When orthorhombic CoCdF4 (Cmmm, #65) (ferromagnetic (010) planes stacked antiferromagnetically) is calculated with PBEsol+U, the magnetic moment is 0.0 μB/atom.
We ran PBE+D3(BJ) on hexagonal ScB5N6 (P-6m2, #187) and found that its density ρ is 2.487 g/cc, its avg. NN distance r_NN is 1.587 Å, its length of lattice vector a is 2.748 Å, its length of lattice vector c is 18.69 Å and its average Sc-site bond length (3 nearest neighbors) is 1.586 Å.
We ran MACE-MPA-0 (machine-learned potential) on tetragonal FeLaSi (P4/nmm, #129) (uniaxially strained by -0.5% along [110]) (remark: without LO-TO splitting) and found that its top zone-centre optical mode is 345 cm^-1.
When tetragonal CuBiSeO (P4/nmm, #129) (uniaxially strained by +1.6% along [100], zero transverse strain) is calculated with GGA-PBE (remark: doubtful), the applied uniaxial stress (σ > 0 for tension) is 2.021 GPa.
We ran PET-OMAD-S+D3(BJ) (machine-learned potential) on monoclinic GaIn5P2As4 (Cm, #8) and found that its shear modulus (VRH average) is 27.57 GPa, its Young's modulus E in the Hill approximation is 72.21 GPa, its ν (Hill average) is 0.310, its empirically estimated Vickers hardness is 4.163 GPa, its isotropic aggregate V_P is 4.282 km/s and its transverse wave speed c_T in a polycrystalline solid is 2.249 km/s.
When orthorhombic GaAlSbBi (Pmm2, #25) is calculated with GGA-PBE, the softest optical mode frequency at q = 0 (negative if unstable) is 45.14 cm^-1.
We ran GGA-PBE on orthorhombic ordered Hf0.75Zr0.25O2 (Pmm2, #25) ((001) in-plane biaxial strain of +0.8%) and found that its volume per atom is 11 A^3/atom.
We ran SevenNet-0 (machine-learned potential) on tetragonal Sn2PbBaO6 (P4/mmm, #123) ((001) in-plane biaxial strain of +1.6%) and found that its strain energy is 6.427 meV atom⁻¹ and its mean in-plane stress σ_∥ (positive = tensile) is 4.340 GPa.
When HfZrO4 (Cmmm) (+2% uniaxial strain along [100]) is calculated with GGA-PBEsol, the softest optical mode frequency at q = 0 (negative if unstable) is 109.2 cm^-1, the orientationally averaged electronic relative permittivity ε_r,∞ is 4.922 and the direction-averaged n(0) is 2.219.
We ran SevenNet-0 (machine-learned potential) on hexagonal HfSiC2 (P6_3mc, #186) ((0001) in-plane biaxial strain of -0.8%) and found that its strain energy is 1.515 meV atom⁻¹ and its mean in-plane stress σ_∥ (positive = tensile) is -2.398 GPa.
We ran LDA on tetragonal Au (I4/mmm, #139) and found that its mean density of states in a window of roughly ±0.2 eV centred on E_F is 0.282 states/eV per atom, its average electron speed at the Fermi level is 13.93 10⁵ m/s, its elastic constant C11 is 182.0 GPa, its elastic constant C12 is 188.0 GPa, its elastic constant C13 is 191.0 GPa and its elastic constant C33 is 230.4 GPa.
When a two-dimensional (2D) nanosheet of Mo2ZrO8 is calculated with GGA-PBE, the ionisation energy is 8.8 eV.
We ran SevenNet-0 (machine-learned potential) on rhombohedral ScLiF4 (R-3m, #166) and found that its shear modulus (VRH average) is 25.25 GPa, its Young's modulus E in the Hill approximation is 66.26 GPa, its elastic constant C11 is 131.2 GPa, its elastic constant C12 is 50.80 GPa, its elastic constant C13 is 30.72 GPa and its elastic constant C33 is 72.65 GPa.
We ran rVV10 on 2H-CrSe2 ((0001) in-plane biaxial strain of +2%) and found that its strain energy is 8.434 meV atom⁻¹ and its mean in-plane stress σ_∥ (positive = tensile) is 3.558 GPa.
We ran vdW-DF-cx on monoclinic Ga3Ir2La2Sb3 (Cm, #8) ((001) in-plane biaxial strain of +1%) and found that its mean density of states in a window of roughly ±0.2 eV centred on E_F is 0.354 states/eV per atom.
When cubic AlB3P4 (P-43m, #215) (uniaxially strained by +0.5% along [111]) is calculated with GGA-PBEsol (remark: doubtful), the orientationally averaged electronic relative permittivity ε_r,∞ is 10.10.
As measured, NbLiO3 (R3c) at ambient pressure has a volume of 10.62 Å³/atom (293 K, diffraction). When rhombohedral NbLiO3 (R3c, #161) (pressurized to 12 GPa) is calculated with GGA-PBEsol, the volume per atom is 10 A^3/atom.
We ran PET-OMat-S (machine-learned potential) on rhombohedral Ti3WHfC5 (R3m, #160) and found that its elastic constant C44 is 191.4 GPa.
When monoclinic TiHfSrBaO6 (Cm, #8) (uniaxially strained by -2% along [001]) is calculated with r²SCAN, the length of lattice vector a is 9.870 Å, the unit-cell edge length b is 5.752 Å, the length of lattice vector c is 5.605 Å, the density ρ is 6.939 g/cc, the avg. NN distance r_NN is 2.139 Å and the shortest Ba–X distance (X in the first shell) is 2.789 Å.
We ran SCAN on orthorhombic PtCo3Fe2 (Cmmm, #65) (remark: doubtful: it includes the strain energy of another functional's geometry) and found that its formation energy is -0.2 eV atom⁻¹.
When ScNiP (F-43m) is calculated with MACE-MPA-0 (machine-learned potential), the bulk modulus B is 139 GPa.
We ran vdW-DF-cx on orthorhombic Si4CGe3 (Amm2, #38) and found that its computed bandgap is 0.0 eV.
We ran GGA-PBE on orthorhombic GaAlAsBi (Pmm2, #25) (uniaxially strained by +1% along [001]) and found that its maximum first-shell bond length around arsenic is 2.566 Å and its average lateral strain is -0.301 %.
When tetragonal SnCr2BaO6 (P4/mmm, #123) is calculated with GGA-PBEsol, the density ρ is 6.681 g/cc, the avg. NN distance r_NN is 2.062 Å, the length of lattice vector a is 3.874 Å, the length of lattice vector c is 7.553 Å and the average Cr-site bond length (6 nearest neighbors) is 1.921 Å.